{"formula": "1T-HfS2", "sg": "P-3m1", "case": "+2.25% shear strain between [1-100] and [11-20]", "xc": "GW (G0W0 from PBE)", "calculated band gap E_g [eV]": 1.77, "experiment": "unstrained HfS2 (1T octahedral layered, P-3m1): band gap 1.96 eV"}
{"formula": "CdTeMoO₆", "case": "nanosheet", "xc": "PBE0@PBE", "calculated band gap E_g [eV]": 5.39}
{"formula": "InGa2AlSb4", "sg": "R3m", "case": "-1% uniaxial strain along [11-20]", "xc": "DFT-LDA", "calculated band gap E_g [eV]": 0.00}
{"formula": "wurtzite magnesia", "sg": "P6₃mc, No. 186", "xc": "GW (G0W0 from PBEsol)", "calculated band gap E_g [eV]": 5.69, "experiment": "MgO (Fm-3m): band gap 7.6 eV"}
{"formula": "ordered ScIn₀.₅Al₀.₅O₃", "sg": "P-6m2, No. 187", "case": "on the lattice of Sc2GaAlO6", "xc": "TPSS", "calculated band gap E_g [eV]": 3.05}
{"formula": "zinc-blende CdTe", "sg": "F-43m", "xc": "PBE0", "calculated band gap E_g [eV]": 1.97, "experiment": "band gap 1.45 eV (cubic)"}
{"formula": "W2Se3Te", "sg": "P3m1", "case": "at 2 GPa", "xc": "rev-vdW-DF2", "calculated band gap E_g [eV]": 0.70}
{"formula": "layered hexagonal aluminium nitride", "case": "+2.4% uniaxial strain along [0001]", "xc": "GGA-PBE", "calculated band gap E_g [eV]": 3.10, "experiment": "unstrained AlN (adamantine, P63mc): band gap 6.2 eV (300 K)"}
{"formula": "WCd₃S₆", "sg": "Fm-3m, No. 225", "xc": "HSE06 hybrid DFT", "calculated band gap E_g [eV]": 0.00}
{"formula": "ordered ZnS₀.₆Se₀.₂Te₀.₂", "sg": "Imm2, No. 44", "xc": "rev-vdW-DF2", "calculated band gap E_g [eV]": 0.99}
{"formula": "InTaN2F2", "sg": "P-4m2", "xc": "GGA-PBEsol", "calculated band gap E_g [eV]": 1.22}
{"formula": "GeBiSbTe₄", "case": "nanosheet, +2% biaxial strain in its plane", "xc": "GGA-PBEsol", "calculated band gap E_g [eV]": 0.21}
{"formula": "Zn₃S₂Se", "sg": "P3m1, No. 156", "xc": "GGA-PBEsol", "calculated band gap E_g [eV]": 1.50}
{"formula": "RbO", "sg": "P-62m, No. 189", "xc": "HSE06@PBE", "calculated band gap E_g [eV]": 3.85}
{"formula": "ordered Al₀.₇₅In₀.₂₅As", "sg": "P-43m, No. 215", "case": "-1% uniaxial strain along [110]", "xc": "HSE06@PBE", "calculated band gap E_g [eV]": 1.87}
{"formula": "ordered SnS₁.₇₅Se₀.₂₅", "sg": "Cm, No. 8", "case": "+1.5% biaxial strain in the (100) plane", "xc": "PBE+D3(BJ)", "calculated band gap E_g [eV]": 0.92}
{"formula": "molybdenum monophosphide", "sg": "P6₃/mmc, No. 194", "case": "started as NiAs type", "xc": "GGA-PBE", "calculated band gap E_g [eV]": 0.00, "experiment": "MoP (P-6m2): band gap 0 eV (a metal, no gap)"}
{"formula": "ordered Zn₀.₅Cd₀.₅SnO₂", "sg": "Amm2, No. 38", "xc": "HSE06 hybrid DFT", "calculated band gap E_g [eV]": 0.62}
{"formula": "GaCoFeMn", "sg": "F-43m, No. 216", "xc": "GGA-PBEsol", "calculated band gap E_g [eV]": 0.00}
{"formula": "AlYBN₃", "sg": "P3m1, No. 156", "xc": "HSEsol", "calculated band gap E_g [eV]": 2.71}
{"formula": "Mo2Rh3", "sg": "P-3m1", "case": "at 5 GPa", "xc": "WC", "calculated band gap E_g [eV]": 0.00}
{"formula": "Cu4CdZnSn2S8", "sg": "P-42m", "xc": "r²SCANh", "calculated band gap E_g [eV]": 0.99}
{"formula": "BeZn3Te4", "sg": "Pm", "xc": "GGA-PBEsol", "calculated band gap E_g [eV]": 1.49}
{"formula": "GaZn₃", "sg": "Immm, No. 71", "case": "+1% biaxial strain in the (001) plane", "xc": "DFT-LDA", "calculated band gap E_g [eV]": 0.00}